Calculated properties

According to DFT-r2SCAN, FeCo$_4$Ga [C2/m, no. 12] has a compression modulus of 180 GPa.
At the r²SCAN+U level, HgWO$_4$ [C2/c, no. 15] shows a compression modulus of 81 GPa. Experiment gives it a bulk modulus of 72.7 GPa (powder, high-pressure X-ray diffraction to 16 GPa).
According to r²SCAN+rVV10, Ni$_2$GaGe [P2$_1$/m, no. 11] has a compression modulus of 150 GPa.
At the r²SCAN+rVV10 level, K$_4$ZrTe$_4$ [P4$_2$/nmc, no. 137] shows a compression modulus of 16 GPa.
At the DFT-PBEsol level, La$_{16}$Al$_{13}$ [P$\bar{6}$2m, no. 189] shows a compression modulus of 50 GPa.
At the DFT-r2SCAN level, Cu$_3$BS$_4$ [I$\bar{4}$2m, no. 121] shows a compression modulus of 103 GPa.
At the DFT-r2SCAN level, MgRh$_2$Ge [Fm$\bar{3}$m, no. 225] shows a compression modulus of 183 GPa.
According to DFT-PBEsol, Ti$_3$GeN$_2$ [P6$_3$/mmc, no. 194] has a compression modulus of 212 GPa.
According to DFT-r2SCAN, 2H delafossite AgAlO$_2$ has a compression modulus of 175 GPa.
At the DFT-r2SCAN level, FeGa [Pmna, no. 53] shows a compression modulus of 135 GPa.
According to r²SCAN+U, RbMnF4·H2O [C2/c] has a compression modulus of 26 GPa.
At the DFT-r2SCAN level, Ti$_2$NbMo$_2$ [R$\bar{3}$m, no. 166] shows a compression modulus of 178 GPa.